First-principles data

compound, symmetry, system, functional, result, measured
Na3Sr3Zn3BiAs2, Imm2, -, r2SCANh+SOC, V/N 26.5 Å^3/atom, -
monoclinic AlInSe3, C2/m, at 3 GPa, HSE06+D3(BJ), V/N 23.5 Å^3/atom, -
cubic TlLi3, Fm-3m, -, HISS, V/N 18.6 Å^3/atom, volume 18.55 Å³/atom (diffraction)
tetragonal SnCa3Se4, P4/mmm, at 1 GPa, DFT-HSE06, calculated E_gap 0.67 eV, -
tetragonal MnInP, P4/nmm, -, MACE-MPA-0 (machine-learned potential), V/N 16.3 Å^3/atom, -
monoclinic Al2In2N3As, Cm, using the In2Al2N3P cell parameters, DFT-PBEsol, lowest q = 0 optical phonon frequency ν_opt (minus sign if imaginary) 75.34 cm⁻¹, -
zinc-blende CuI, -, -, GW (G₀W₀@HSE06), calculated direct band gap 2.711 eV, band gap 3.0 eV
rhombohedral In4ZnAs4Se, R3m, -, DFT-PBEsol, calculated E_gap 0.00 eV, -